* NbAl$_{4}$ [No. 87]: PET-MAD-S 1.6 (machine-learned potential) mean atomic volume 16 Å³ per atom
* CdO [Fm-3m], +0.8% biaxial strain in the (001) plane: DFT-PBEsol mean atomic volume 13 Å³ per atom; vs observed: unstrained CdO (Fm-3m): volume 12.95 Å³/atom (diffraction)
* Mo$_{4}$IrRhNi$_{2}$ [No. 123]: DFT-PBEsol mean atomic volume 14 Å³ per atom
* NdTeF [No. 129]: SevenNet-l3i5 (machine-learned potential) mean atomic volume 23 Å³ per atom
* WMo$_{2}$Se$_{6}$ [No. 187], +1.5% (0001) biaxial strain: PET-OMAD-S+D3(BJ) (machine-learned potential) mean atomic volume 20 Å³ per atom
* ScZnGaO$_{4}$ [No. 160], +2.4% (0001) biaxial strain: DFT-PBEsol mean atomic volume 12 Å³ per atom
* Mg$_{3}$La$_{2}$LuN$_{3}$O$_{3}$ [No. 12]: DFT-r2SCAN mean atomic volume 14 Å³ per atom
* Ti2CoSi2 [P4/mbm]: DFT (LDA) mean atomic volume 13 Å³ per atom
* Ga3AlN3P [R3m], -1% biaxial strain in the (0001) plane: SevenNet-l3i5+D3(BJ) (machine-learned potential) mean atomic volume 13 Å³ per atom
* C$_{5}$H$_{12}$Cl$_{2}$N$_{2}$Pd [No. 19]: rVV10 (remark: doubtful: the cell isn't fully relaxed) mean atomic volume 10 Å³ per atom; vs observed: volume 10.13 Å³/atom (150 K, diffraction)
* LiIrF6 [R-3m]: DFT-PBEsol mean atomic volume 13 Å³ per atom; vs observed: LiIrF6 (R-3): volume 12.60 Å³/atom (diffraction)
* Fe$_{3}$Co$_{3}$Pt$_{2}$Ni$_{2}$ [No. 99]: DFT-PBEsol mean atomic volume 12 Å³ per atom
* brookite TiO$_{2}$, -0.75% (001) biaxial strain: Buckingham (force field) mean atomic volume 10 Å³ per atom; vs observed: unstrained TiO2 (Pbca): volume 10.72 Å³/atom (diffraction)
* In3Al2N4Sb [R3m], at 4.5 GPa: DFT-PBEsol mean atomic volume 16 Å³ per atom
* CoNi$_{2}$Al$_{8}$ [No. 2]: DFT-PBEsol (remark: doubtful: it relaxed to a cell whose proportions differ from the given one's by over 8%) mean atomic volume 15 Å³ per atom
* C$_{4}$H$_{12}$F$_{4}$O$_{2}$Se$_{2}$Sn$_{2}$ [No. 2]: PET-MAD-S 1.6+D3(BJ) (machine-learned potential) mean atomic volume 12 Å³ per atom
* In$_{2}$Al$_{6}$As$_{7}$P [No. 156]: r²SCAN50 mean atomic volume 23 Å³ per atom
* Ni2PtAl3 [P3m1]: DFT-r2SCAN mean atomic volume 13 Å³ per atom
* C$_{3}$H$_{3}$N$_{7}$S$_{3}$ [No. 2]: HSE06+D3 mean atomic volume 14 Å³ per atom
* PuPt2 [Fd-3m]: DFT-r2SCAN mean atomic volume 19 Å³ per atom; vs observed: volume 18.53 Å³/atom (diffraction)
* SrLaPt$_{2}$P$_{2}$ [No. 164]: PET-OMat-S (machine-learned potential) mean atomic volume 22 Å³ per atom
* MgSc$_{2}$Fe [No. 123], +1% (001) biaxial strain: revTPSS mean atomic volume 19 Å³ per atom
* WS3 [Pbcn], at 1 GPa: rev-vdW-DF2 mean atomic volume 23 Å³ per atom
* anti-K2NiF4-type K$_{4}$OBr$_{2}$, under uniaxial strain of +2% in the [110] direction: DFT-r2SCAN mean atomic volume 32 Å³ per atom; vs observed: unstrained K4OBr2 (I4/mmm): volume 31.25 Å³/atom (diffraction)
* ordered Hf$_{0.25}$Zr$_{0.75}$P [No. 156]: PET-OMAD-S (machine-learned potential) mean atomic volume 18 Å³ per atom
* Zn$_{2}$As$_{2}$O$_{7}$ [No. 2]: MACE-MPA-0 (machine-learned potential) mean atomic volume 13 Å³ per atom; vs observed: Zn2As2O7 (C2/c): volume 12.13 Å³/atom (240 K, diffraction)
* Co3Ag4Cu5 [P3m1]: EAM (force field) mean atomic volume 14 Å³ per atom
* NbPdSi [Pnma], +1% biaxial strain in the (001) plane: PET-OMAD-S (machine-learned potential) mean atomic volume 15 Å³ per atom
* CaMnIrGe$_{2}$ [No. 119]: DFT-r2SCAN mean atomic volume 18 Å³ per atom
* NbS$_{2}$ [No. 166], under uniaxial strain of -1% in the [11$\bar{2}$0] direction: HSE06+D3(BJ) mean atomic volume 18 Å³ per atom
* Fe6PtPdNi2 [P4mm]: MACE-MPA-0 (machine-learned potential) mean atomic volume 13 Å³ per atom
* delafossite LaCuO2 [R-3m], +0.8% biaxial strain in the (10-10) plane: DFT-r2SCAN mean atomic volume 18 Å³ per atom; vs observed: unstrained LaCuO2 (R-3m): volume 18.10 Å³/atom (diffraction)